crystal  space group  system  theory  remark  total magnetic moment per atom [μ_B/atom]  expt.
NbMn  Cmmm  -  PBE  -  0.3  -
Ba₂CrMnO₆  P-3m1  -  PW91  -  0.4  -
Ni2MnGa  Fm-3m  -1.5% uniaxial strain along [111]  PBE  -  1.0  unstrained Ni2MnGa (Fm-3m): saturation moment per atom = 1.04 μB
L10 FePd  -  -  BLYP  -  1.6  FePd (alloy, Fm-3m): saturation moment per atom = 1.685 μB (magnetic induction)
Co₂EuSi₂  I4/mmm  -  LDA (VWN)  -  1.4  -
Pb2RuSnO6  I4/m  -  PBE  -  0.2  -
CrMn3Zn4  P4/mmm  -  PBE  not the ground state  1.4  -
silver ferrite  Cmcm  -  PBE  -  0.0  -
Co₂Pd  P-3m1  -3% biaxial strain in (0001), no Poisson relaxation  LDA (VWN)  -  1.2  -
CoNi₂Pt₂  Imm2  -  PBE  -  0.8  -
NiAs-type MnSb  P63/mmc  spins ferromagnetic  PBEsol  -  1.6  MnSb (P63/mmc): saturation moment per atom = 1.75 μB (0 K)
EuN₂Y  P-6m2  at 5 GPa  revTPSS  -  1.5  -
Al₂MnNi₃  I4/mmm  I4/mmm-type order, 67% pairs of dissimilar atoms  LAK  -  0.9  -
Se₄VZr  Pc  (001) plane strained biaxially by -2.4%  LDA  -  0.2  -
F₈FeLi₂Na₃  R-3m  -  PBE+U  -  0.4  -
sodium iron arsenide  P4/nmm  -3% biaxial strain in (001), no Poisson relaxation  PBE  -  0.0  -
CoRu₂  Fm-3m  -  PBEsol  -  0.5  -
MnO₆Ti₂Zr  R3  -  LDA  doubtful  0.3  -
corundum-type Co₄Nb₂O₉  -  -  PBE+U  -  0.0  -
Br₂Cr₂ISb  Pmm2  -  LDA  doubtful: the k-mesh, or the interpolation on it, may be too coarse  1.1  -
Fe2PtNi5  Cmmm  -  PBE  -  1.2  -
MoNbO₈V₂  Pmmm  -  PBEsol  -  0.3  -
Co  Fm-3m  -  LDA+SOC  -  1.6  saturation moment per atom = 1.7 μB (close-packed cubic)
Cl₂I₂MnNi  Cm  -  r2SCAN+rVV10  -  1.2  -